DFT results

Formula  Space group  Case  Method  Remark  Result  expt.
tetragonal Ga3NSb2  #119  -  LDA  -  volume 21 Å3/atom  -
hexagonal CaCuAl  #189  -  HSE06  -  N(E) within ~0.2 eV of E_F 0.409 states/eV per atom  -
CsRbO  F-43m  -  LDA  -  theoretical minimum direct band gap 2.198 eV  -
tetragonal Ca4PbTe5  #139  at 2 GPa  PBEsol  -  volume 30 Å3/atom  -
orthorhombic CoRh3Fe2Ga2  #69  -  r²SCAN+rVV10  -  volume 13 Å3/atom  -
Sc2CuIn  P4/mmm  at 1 GPa  LDA  doubtful; without LO-TO splitting  highest-frequency Γ mode without LO–TO splitting 244 1/cm  -
B2 ScIr  Pm-3m  -  PET-OMAD-S (machine-learned potential)  -  volume 16 Å3/atom  volume 16.48 Å³/atom (diffraction)
tetragonal In4GaAl3As8  #119  -  HSE06  -  theoretical electronic band gap 1.2 eV  -
Pb6CdSe7  I4/mmm  +1% biaxial strain in the (110) plane  GW (G0W0@r²SCAN)  doubtful: the step to a band edge, which was taken from another method's bands, may not hold here  theoretical electronic band gap 0.9 eV  -
orthorhombic MgZr3  #63  -  optB88-vdW  -  formation enthalpy 0.1 eV atom⁻¹  -
monoclinic Mg5S2SeTe2  #8  -  PBEsol  -  formation enthalpy -1.1 eV atom⁻¹  -
LaAlWO6  P312  -  PBEsol  -  m_e* 1.17 m₀  -
Sr2Sb2O2S3  C2/m  +2.4% biaxial strain in the (001) plane  PBEsol  -  strain energy per atom 8.010 meV per atom; mean in-plane normal stress in the tension-positive convention 2.392 GPa  -
trigonal Ca2Au2PAs  #156  at 4 GPa  MACE-MPA-0 (machine-learned potential)  doubtful  volume 21 Å3/atom  -
monoclinic In2Ga2S5Se  #5  uniaxially strained by -3% along [100]  r²SCAN  -  wavenumber of the lowest-lying optical phonon at the Brillouin zone centre (negative if imaginary) 56.49 1/cm  -
orthorhombic W2CoNi  #25  -  HSE06  -  formation enthalpy 0.3 eV atom⁻¹  -
Ba2RhPd  R3m  +2.25% uniaxial strain along [1-100]  r²SCAN  -  average Poisson strain -0.709 %  -
monoclinic InGa2As2P  #8  -  r²SCAN  -  volume 24 Å3/atom  -
chalcopyrite silver thioaluminate  -  (110) in-plane biaxial strain of +1.2%  r²SCAN  -  strain energy per atom 1.976 meV per atom; mean in-plane normal stress in the tension-positive convention 1.280 GPa  -
rhombohedral Ca2AgPt3  #166  -  PET-OMat-S (machine-learned potential)  -  volume 20 Å3/atom  -
tetragonal CuO (copper monoxide)  #131  -  PBEsol  -  stiffness matrix element C13 146.1 GPa; stiffness matrix element C33 376.8 GPa; stiffness matrix element C44 9.16 GPa; Voigt-Reuss-Hill Poisson ratio ν_VRH 0.434  CuO (C2/c): Poisson's ratio 0.31 (polycrystal, measured elastic data extrapolated to full density)
monoclinic RbSnInBr4Cl2  #5  (001)-plane biaxial strain: -2.4%, cell clamped out of plane  LDA  -  strain energy per atom 6.213 meV per atom; mean in-plane normal stress in the tension-positive convention -1.278 GPa  -
tetragonal CdAl2Te4  #111  using the ZnAl2Te4 cell parameters  PBEsol  -  theoretical electronic band gap 1.3 eV  -
triclinic Sn2SiGeSe8  #2  -  r²SCAN+rVV10  doubtful: it includes the strain energy of another functional's geometry  formation enthalpy -0.3 eV atom⁻¹  -
orthorhombic InGa2P2Sb  #44  uniaxially strained by -2.25% along [010]  DD-PBE0  -  theoretical electronic band gap 0.6 eV  -
monoclinic Mg4Pt3AuGa2  #5  -  r²SCAN  -  volume 18 Å3/atom  -
orthorhombic Ba3SnO  #74  -  r²SCAN  -  formation enthalpy -1.6 eV atom⁻¹  -
rhombohedral Al2B3N5  #160  (0001) in-plane biaxial strain of -1.5%  DD-RSH-CAM  -  theoretical minimum direct band gap 5.931 eV  -
NiS2  Pnnm  -  WC  -  N(E) within ~0.2 eV of E_F 0.746 states/eV per atom  -
monoclinic CdIn2GeSbAs3  #8  uniaxially strained by +1.5% along [010]  r²SCAN  doubtful: differences from other cells or methods may come from unequal k-meshes, smearings or other settings  wavenumber of the lowest-lying optical phonon at the Brillouin zone centre (negative if imaginary) 45.42 1/cm  -
orthorhombic HgCd3S2Se2  #25  -  HSE06  -  theoretical minimum direct band gap 1.219 eV  -
monoclinic Tl2SnHg2Te4  #12  -  PBEsol  without LO-TO splitting  highest-frequency Γ mode without LO–TO splitting 130 1/cm  -